Computed values

[PBEsol] CrP [I4/mmm]: average volume per atom = 13.6 Å^3/atom [experiment: CrP (Pnma): volume = 12.47 Å³/atom (diffraction)]
[PBE] N3PSn [Amm2], at the lattice parameters of TiPN3: calculated lowest direct bandgap = 1.809 eV
[HSE06@PBE] ordered In0.75Al0.25P0.75As0.25 [P1]: calculated Eg = 1.66 eV
[PBEsol] Ba2InSe5Y [Cmc2_1], (001) in-plane biaxial strain of +4.5%, no out-of-plane cell relaxation (remark: doubtful: two programs disagree under PBEsol): E(ε) − E(0) = 28.98 meV atom⁻¹